First-principles data

Crystal, Symmetry, System, Method, Remark, Result, measured
C3Hf4O, #166, on the lattice of Ti4C3O, vdW-DF-C09, -, calculated band gap 0.00 eV, -
CsLaO6Sn2, #123, -1.5% uniaxial strain along [001], r2SCAN+rVV10, -, calculated smallest direct gap 2.143 eV, -
Mn3Co2PtNi2, Fmm2, "+2.4% biaxial strain in the (001) plane, other dimensions held", HSEsol, "doubtful: the run may have ended in a false, metastable or unconverged electronic or spin state", net moment 0.00 μB/atom, -
Al3CoRh2, #123, -, DFT-r2SCAN, -, transverse speed of sound in a polycrystal 4.008 km/s; elastic Debye temperature 569.1 K, -
AlAs2In4N3, #8, +2% uniaxial strain along [010], TM, -, density of states within about 0.2 eV of the Fermi level 0.061 states/eV per atom, -
Al3Co4Cu, #47, at 1.5 GPa, MACE-MPA-0 (machine-learned potential), -, volume 11.5 Å³/atom, -
SbCl5 (antimony pentachloride), #194, -, HSE06+D3, doubtful, hole mass (harmonic mean over directions) 4.632 m_e, -
Ca3HfO7Sn, #107, -, DFT-HSE06, -, calculated smallest direct gap 5.199 eV, -
Au3PS4, #215, -, DFT (LDA), -, density of states within about 0.2 eV of the Fermi level 0.166 states/eV per atom, -
Sc8Si, #139, -, DFT-PBEsol, -, density of states within about 0.2 eV of the Fermi level 1.709 states/eV per atom; shear modulus (Hill average) 30.51 GPa; Young's modulus (Hill average) 78.91 GPa; elastic constant C11 102.4 GPa; elastic constant C12 33.81 GPa; elastic constant C13 53.56 GPa, -
Ga3Al2N3As2, Cm, -, optB88-vdW, doubtful: it includes the strain energy of another functional's geometry, energy of formation -0.59 eV/atom, -
Al3Ga2N8Sc3, #35, -, PET-OMAD-S (machine-learned potential), -, volume 12.0 Å³/atom, -
AlBFe6Ga, #174, spins ferromagnetic, MS-PBEl, -, energy of formation -0.20 eV/atom, -
Al2Ti2W, #12, -, HSEsol, -, volume 15.6 Å³/atom, -
InS, Pnnm, +2.25% shear strain between [010] and [100], DFT-PBEsol, -, onset of strong absorption (10 per μm) 1.767 eV; reflectance at 589 nm 36.09 %; refractive index at 589 nm 3.923; extinction coefficient at 589 nm 0.565; refractive index at 193 nm 1.746; extinction coefficient at 193 nm 2.199, -
Nb11Ta, #71, -, DFT-PBEsol, -, volume 17.5 Å³/atom, -
Bi2PrZn3, #164, +3.6% biaxial strain in the (0001) plane, DFT-r2SCAN, -, density of states within about 0.2 eV of the Fermi level 0.915 states/eV per atom; spin polarisation near the Fermi level 68.82 %; largest spin moment on one atom 2.122 μB, -
FI5Zr2, #38, -, HSE06+D3(BJ), -, energy of formation -1.71 eV/atom, -
CGeSi2, #8, -, DFT (LDA), -, density of states within about 0.4 eV of the Fermi level 0.116 states/eV per atom, -
VZrInAl, P4mm, -, MVS, -, calculated band gap 0.00 eV, -
BiN2Y2, #139, -, DFT-r2SCAN, -, energy of formation -0.93 eV/atom, -
C2InPbSc4, #187, -, DFT-HSE06, -, volume 18.6 Å³/atom, -
ferroelectric lithium tantalate, #161, -, DFT (LDA), doubtful: it includes the strain energy of another functional's geometry, energy of formation -3.03 eV/atom, "formation enthalpy -1416 kJ/mol (rhombohedral, powder, 298 K, oxide melt solution calorimetry with thermochemical cycle)"
SnTe10Zr, #38, at 6 GPa, rev-vdW-DF2, doubtful: it relaxed to a cell whose proportions differ from the given one's by over 8%, volume 28.5 Å³/atom, -